compound & symmetry & system & method & remark & volume per atom [Å^3/atom] & experiment \\
\hline
TiNiFe2Ir2Al2 & P-4m2 & - & SevenNet-l3i5 (machine-learned potential) & not the ground state & 13.0 & - \\
titanium tin oxide (TiSn2O6) & P-31m, #162 & P-31m order with 67% unlike pairs & rigid-ion Morse (force field) & - & 11.3 & - \\
strontium aluminum oxide (SrAl2O4) & P21/m, #11 & - & hybrid DFT (HSE06) & - & 11.1 & SrAl2O4 (P21): volume = 13.71 Å³/atom (diffraction) \\
WFeNi6 intermetallic & P4/mmm, #123 & at 10 GPa & DFT (r2SCAN) & - & 10.8 & - \\
cesium uranium oxide (Cs2UO4) & I4/mmm, #139 & - & r²SCANh & - & 20.6 & - \\
Nb4W2CoAg intermetallic & R-3m, #166 & - & MACE-MPA-0 (machine-learned potential) & - & 16.7 & - \\
XA-type CoFe2Si & - & +3% biaxial strain in the (001) plane & DFT-PBEsol & - & 10.9 & - \\
MgY2HfO6 & R-3 & - & r²SCAN0 & - & 12.2 & - \\
Ta5WCo4 intermetallic & P4/mmm, #123 & - & PET-OMat-S (machine-learned potential) & - & 15.1 & - \\
NiLaBaPO6 & Cm, #8 & - & DFT-PBEsol & - & 11.1 & - \\
Al2B6N5P3 & P3m1, #156 & - & SevenNet-0 (machine-learned potential) & - & 9.2 & - \\
Mo3Pt5 intermetallic & Cmmm, #65 & - & SevenNet-0 (machine-learned potential) & - & 15.5 & - \\
radium strontium oxide (RaSrO4) & C2/m, #12 & at 12 GPa & DFT-PBEsol & - & 14.1 & - \\
δ3-MoN & - & at 5 GPa & PET-MAD-S 1.6 (machine-learned potential) & - & 9.9 & MoN (P63mc) at ambient pressure: volume = 10.01 Å³/atom (diffraction) \\
tungsten telluride (W4Te3) & R-3m, #166 & - & rev-vdW-DF2 & - & 20.1 & - \\
MgLa2 intermetallic & I4/mmm, #139 & - & mBEEF & - & 32.3 & - \\
Ga5N3Se3 & Pmm2, #25 & - & BEEF-vdW & - & 17.1 & - \\
C5H4N2O3Te2 & P-1, #2 & - & rVV10 & doubtful: the cell isn't fully relaxed & 13.5 & - \\
Sb2Se2Te & R-3m, #166 & - & DFT (LDA) & - & 27.1 & Sb2Se2Te (R3m): volume = 28.79 Å³/atom (diffraction) \\
La3AsS & P21/m, #11 & - & PET-MAD-S 1.6 (machine-learned potential) & - & 29.8 & - \\
Mn4PdNi intermetallic & Amm2, #38 & - & DFT (r2SCAN) & - & 11.2 & - \\
CoAu5 & P4/mmm & - & MACE-MPA-0 (machine-learned potential) & - & 17.0 & - \\
hafnium tantalum nitride (HfTa3N4) & C2/m, #12 & - & DFT (r2SCAN) & - & 11.1 & - \\
InSeBr & P3m1, #156 & - & rev-vdW-DF2 & - & 28.5 & - \\